DFT results

| Formula | Symmetry | Case | Method | Remark | Result | experiment |
|---|---|---|---|---|---|---|
| epsilon-Ag3Sn | Pmmn | - | PET-MAD-S 1.6 (machine-learned potential) | - | volume 19 Å3/atom | volume 18.49 Å³/atom (diffraction) |
| TiTaSi4 | C2/m | (110) surface, 6.9 Å film | WC | - | work function 3.5 eV | - |
| WTiO4 | P21/c | - | PBE | - | lattice constant a 5.612 Å; b lattice parameter 4.797 Å; c-axis length 5.629 Å; ρ_calc 7.353 g/cm3; mean nearest-neighbour (NN) spacing 1.989 Å; β angle of the conventional unit cell 118.2 ° | - |
| ordered W0.5Mo0.5SeTe | P3m1, no. 156 | As_Se (next to 3 W), dopant: As, 25% | rev-vdW-DF2 | doubtful | net spin magnetization integrated over the cell 0.470 μ_B; largest on-site spin moment 0.211 μ_B | - |